Simulation summary

CsMnV$_{2}$O$_{7}$ (cesium manganese vanadium oxide) (#13)
functional: DFT (r2SCAN)
maximum atom-resolved spin moment: 3.720 μ_B

MnPS$_{3}$ (#12), -0.5% biaxial strain in the (001) plane
functional: rev-vdW-DF2
maximum atom-resolved spin moment: 4.147 μ_B
elastic strain energy: 0.498 meV atom⁻¹
direction-averaged in-plane stress σ$_{ip}$ (positive for tension): -0.673 GPa
lab value: unstrained MnPS3 (C2/m): ordered moment = 4.43 μB (for Mn, by neutron diffraction)